Calculated properties

crystal  symmetry  system  method  theoretical band gap [eV]  observed
CsRbBa2I6  Pmn21  -  HSE06@PBE  4.6  -
Mg2ZnO3 (010) surface  Immm, No. 71  t_film = 8.6 Å  HSE06  3.9  -
ZrSe2  P21/c  -  HSE06  0.9  ZrSe2 (1T, P-3m1): band gap 1.2 eV
Bi3Sb3Se5S4  -  sheet  HSE06  1.2  -